First-principles data

1. RuNiCu3 [I4mm], (110) surface, 3.6 Å film: LDA WF 4.9 eV
2. t-ZrO₂(100) slab, 5.4 Å film: PBEsol mean nearest-neighbour (NN) spacing 2.065 Å, slab thickness between the outermost nuclei 3.809 Å, minimum distance between any two atoms 2.041 Å
3. RuNiSnSi [Pmn21], (100) surface, 3.7 Å film: r2SCAN average DOS within approximately ±0.2 eV of the Fermi level 0.554 states/eV per atom
4. CdO [#225]: PBE+D3(BJ) (remark: doubtful) average DOS within approximately ±0.4 eV of the Fermi level 0.047 states/eV per atom
5. IrRu₅ [#155], platinum-on-iridium substitution (Pt_Ir), 1 in 4: r2SCAN energy of substitution 0.3 eV
6. Ba₂PCl [#166]: LDA cell volume per atom 33 Å³/atom [measured: volume = 35.15 Å³/atom (diffraction)]
7. rutile VO2 [P42/mnm], (100) surface, 4.5 Å film: LDA average DOS within approximately ±0.2 eV of the Fermi level 0.406 states/eV per atom, degree of spin polarisation around E_F 85.20 %, highest spin moment of any atom 0.982 μB
8. MoTiS₂Se₂ [#187], neutral molybdenum antisite on the titanium site (Mo_Ti), 24-atom cell, from the pure elements: LDA (remark: doubtful: it includes the strain energy of another functional's geometry) formation energy E_f 1.7 eV